DFT results

Ag2CrMn3O8 (space group No. 166)
functional: PBE+U
largest on-site spin moment: 3.800 Bohr magnetons

BaMnSb2 (space group No. 139), at p = 3 GPa
functional: PBE+U
largest on-site spin moment: 4.330 Bohr magnetons
experiment: BaMnSb2 (I4/mmm): ordered moment 3.95 μB (for Mn, at 4 K, by neutron diffraction, on a single crystal)